{"compound": "orthorhombic Ba2SiO4", "space_group": "Pnma", "system": "at 6 GPa", "method": "PBEsol", "volume [Å³/atom]": 14.6, "experiment": "Ba2SiO4 (Pnma) at ambient pressure: volume = 15.84 Å³/atom (diffraction)"}
{"compound": "Pb2CGe", "space_group": "P3m1", "method": "PET-OMAD-S (machine-learned potential)", "volume [Å³/atom]": 24.6}